DFT results

* hcp Ag (space group P63/mmc), (0001) surface, 14.4 Å film: r2SCAN meta-GGA electronic density of states near the Fermi level (within about 0.2 eV) 0.290 states/eV per atom
* LaYBi2Se4 (space group P4/mmm, #123): LDA (VWN) (remark: doubtful: it includes the strain energy of another functional's geometry) energy of mixing ΔE_mix (reference states: LaY3Se4 and LaBi3Se4, both in space group Pm-3m) 54.36 meV/atom
* Pb4SeS3 (space group Pm-3m, #221): MACE-MPA-0 (machine-learned potential) largest normal-mode wavenumber at the simulation cell's Brillouin-zone center 100.3 cm-1
* beta-FeB, (001) facet, thickness t = 5.9 Å: DFT (PBEsol) surface energy γ 3.23 J m-2
* WMoTe4 (space group P-6m2, #187), antimony dopant on a tellurium site (SbTe) (next to 3 Mo), substitution level 1/16: MACE-MPA-0 (machine-learned potential) (remark: doubtful: it includes the strain energy of another functional's geometry) substitution energy 1.01 eV
* MgAl2N2 (space group R-3m, #166), (11-20) facet, thickness t = 4.5 Å: HSE06 hybrid DFT calculated electronic band gap 0.92 eV
* GeSe2 (space group Pa-3, #205), (110) facet, thickness t = 4.8 Å: DFT (PBEsol) E_vac − E_CBM 4.16 eV
* WMoN2 (space group P3m1, #156), (11-20) facet, thickness t = 7.3 Å: DFT (PBEsol) surface energy γ 1.59 J m-2
* bct C (space group I4/mmm, #139), (101) facet, slab thickness 10.8 Å, H-passivated: HSE06 hybrid DFT E_vac − E_CBM 0.90 eV
* TiSSe (space group P3m1, #156), neutral titanium monovacancy (VTi), cell size N_atoms = 27: r²SCAN+rVV10 electronic density of states near the Fermi level (within about 0.4 eV) 0.299 states/eV per atom
* TaSiC2 (space group R3m, #160), phosphorus dopant on a silicon site (PSi), substitution level 1/7: DFT (PBE) length of lattice vector a 3.192 Å, cell length c 16.81 Å, mean distance between the dopant and its 4 nearest neighbours 1.850 Å, relative variation of the volume per atom -0.682 %
* Cr2In (space group I4/mmm), (110) surface, 10.6 Å film: r2SCAN meta-GGA average distance from each atom to its closest neighbor 2.386 Å, distance between the top and bottom atomic planes of the slab 9.412 Å, minimum interatomic distance 2.128 Å
* 1T-SnS2, nanosheet, 5L: PBE+D3(BJ) average distance from each atom to its closest neighbor 2.583 Å, vertical distance between the top and bottom atoms 26.23 Å, mean interlayer d-spacing 5.816 Å
* CoAg3Al6 (space group P3m1, #156), lead dopant on an aluminum site (PbAl) (next to 1 Co), substitution level 1/18: LAK (remark: doubtful: it includes the strain energy of another functional's geometry) substitution energy 1.56 eV
* Cs2Na2TeS (space group P4mm, #99), arsenic dopant on a sulfur site (AsS), substitution level 1/4: PBE+D3 (remark: doubtful: it includes the strain energy of another functional's geometry) substitution energy 2.92 eV
* WSSe (space group P-3m1), sheet, 3 layers: PBE0@PBE calculated electronic band gap 2.15 eV; vs measured: WSSe (P3m1): optical gap 1.9 eV (film, 1 layer, 0 K, photoluminescence)
* BaSi (space group Cmcm), (100) surface, 12.3 Å film: r2SCAN meta-GGA electronic density of states near the Fermi level (within about 0.2 eV) 0.561 states/eV per atom
* Ga4AlSb5 (space group R3m, #160), (11-20) facet, thickness t = 8.7 Å: PBE0 calculated direct band gap 2.222 eV; vs measured: Al0.2Ga0.8Sb (alloy, F-43m): band gap 0.94 eV (300 K, cast ingot, p-type 8.6e17 to 2.8e18 cm-3, optical)
* KYF4 (space group R-3m): SevenNet-l3i5 (machine-learned potential) frequency of the lowest Γ-point optical mode (negative values denote imaginary frequencies) 87.23 cm-1
* Cd2Zn2SeTe3 (space group Pmm2, #25): DFT (PBE) bulk modulus K 41 GPa
* Ru2CoNi (space group Pmmm, #47), (110) facet, thickness t = 6.3 Å: DFT (PBEsol) (remark: doubtful) magnetic moment per atom 0.25 μ_B/atom
* CoAs2 (space group P-1, #2), neutral arsenic monovacancy (VAs) (site 2 of 2), cell size N_atoms = 36: DFT (PBEsol) mean radial shift ⟨Δr⟩ of the defect's first neighbours (negative if inward) 0.061 Å, largest displacement of a host atom 0.139 Å
* Fe2PtPd (space group I4/mmm, #139): TPSS electronic density of states near the Fermi level (within about 0.4 eV) 0.677 states/eV per atom, spin polarisation of the electronic states near the Fermi level -47.69 %, maximum local spin moment 2.928 μ_B
* Ti5Al2C3 MAX phase: r2SCAN meta-GGA length of lattice vector a 3.067 Å, cell length c 48.49 Å; vs measured: a = 3.064, c = 48.23 Å (powder, X-ray diffraction)